First-principles data

## LaHfNbO₆ (P3̄1c), -1% biaxial strain parallel to (0001)
r²SCAN-L results
energy relative to the unstrained structure: 2.848 meV per atom
average in-plane normal stress (+ tensile, − compressive): -2.963 GPa

## Si7Ge9 (P3m1), +1.6% uniaxial strain along [0001]
HSE06 results
calculated Eg^dir: 1.038 eV
energy relative to the unstrained structure: 3.249 meV per atom
tension-positive uniaxial stress: 2.985 GPa

## LaTaN₂Se (P4mm)
SCAN+rVV10 results
electron effective mass m*: 0.44 m_e

## LaRhP (I41md)
HISS+SOC results
D(E) averaged from about 0.2 eV below to about 0.2 eV above EF: 0.369 states/eV per atom

## Pd₅In (R32)
r2SCAN results
300 K lattice-scattering resistivity in the basal plane: 6.798 micro-ohm cm
c-axis resistivity due to electron-phonon scattering at 300 K: 12.47 micro-ohm cm
λ: 0.152
electron mean free path λ (300 K): 16.12 nm

## InScSeTe2 (R-3m)
r²SCAN+rVV10+SOC results
remark: doubtful: it includes the strain energy of another functional's geometry
heat of formation: -1.0 eV atom⁻¹

## Ra₂ZnF₆ (P3̄m1)
PBEsol results
polycrystalline shear modulus in the Voigt-Reuss-Hill approximation: 31.82 GPa
VRH-averaged elastic modulus E: 83.44 GPa
stiffness matrix element C11: 116.0 GPa
stiffness matrix element C12: 51.90 GPa
stiffness matrix element C13: 54.21 GPa

## ordered BaEuIn₀.₅Ga₁.₅Al₂ (I4mm)
r2SCAN results
bulk elastic modulus: 33 GPa

## ε-InSe (P6̄m2)
DD-RSH-CAM results
calculated Eg^dir: 1.504 eV
experiment: band gap 1.31 eV (4 K, near-band-edge photoluminescence peak)

## GaH₃ (Immm)
LAK results
remark: doubtful: it includes the strain energy of another functional's geometry
heat of formation: 0.2 eV atom⁻¹

## Zr₃GeO₈ (Pmmm)
SevenNet-0 (machine-learned potential) results
cell volume per atom: 13 Å3/atom
experiment: Zr3GeO8 (I-42m): volume 10.91 Å³/atom (diffraction)

## AcCuOTe (P4/nmm)
HISS results
calculated bandgap: 2.6 eV

## RuRh3 (Pmmm)
r2SCAN results
D(E) averaged from about 0.2 eV below to about 0.2 eV above EF: 1.143 states/eV per atom
polycrystalline shear modulus in the Voigt-Reuss-Hill approximation: 181.3 GPa
VRH-averaged elastic modulus E: 451.9 GPa
Poisson's ratio (Hill): 0.246
longitudinal wave velocity of the polycrystalline aggregate: 6.588 km s⁻¹
speed of sound (shear waves, polycrystal): 3.822 km s⁻¹

## ZrPt₂Ga (P6₃/mmc)
PBEsol results
D(E) averaged from about 0.2 eV below to about 0.2 eV above EF: 0.486 states/eV per atom
polycrystalline shear modulus in the Voigt-Reuss-Hill approximation: 69.32 GPa
VRH-averaged elastic modulus E: 186.1 GPa
stiffness matrix element C11: 299.8 GPa
stiffness matrix element C12: 170.2 GPa
stiffness matrix element C13: 123.2 GPa

## Fe3RuPt4 (I4/mmm)
HSE06 results
remark: not the ground state
D(E) averaged from about 0.4 eV below to about 0.4 eV above EF: 0.450 states/eV per atom
electron spin polarization in an energy window around EF: -9.78 %
maximum zone-centre phonon frequency ω_max of the modelled cell: 238.6 cm-1
max. atomic spin moment ms: 3.536 Bohr magnetons

## Ca₂Sn₂SiP (P4mm)
r2SCAN results
density: 3.923 g/cm^3
nearest-neighbor distance averaged over all atoms: 2.630 Å
lattice parameter a: 4.227 Å
cell parameter along the c axis: 8.922 Å
avg. 1NN shell distance (Si site): 2.481 Å

## Ti₃ReNi₂ (P4/mmm)
r2SCAN results
remark: without LO-TO splitting
highest Γ-point phonon frequency: 313 cm-1

## HfZrIn (P6₃/mmc)
LDA results
calculated bandgap: 0.0 eV

## ordered Mg₀.₅Cd₀.₅S (R3m), under 6 GPa pressure
MS2 results
calculated Eg^dir: 2.529 eV

## CrMo₂Pd₆Zn₃ (Cmmm)
r2SCAN results
remark: not the ground state
magnetic moment per atom: 0.3 μB/atom

## C2H6Zn (P21/c)
rVV10 results
calculated bandgap: 4.1 eV

## Ga2O3 (R3m), -1% biaxial strain in the (0001) plane
HSE06 results
calculated Eg^dir: 3.897 eV
experiment: unstrained Ga2O3 (β, C2/m): smallest direct gap 4.9 eV (ARPES)

## Ta₂B (R3m), in the unit cell of Zr₂B
HSE06 results
D(E) averaged from about 0.2 eV below to about 0.2 eV above EF: 0.633 states/eV per atom

## Mg2NiN2 (C2/m), +3% biaxial strain in the (001) plane
HSE06 results
energy relative to the unstrained structure: 15.97 meV per atom
average in-plane normal stress (+ tensile, − compressive): 6.700 GPa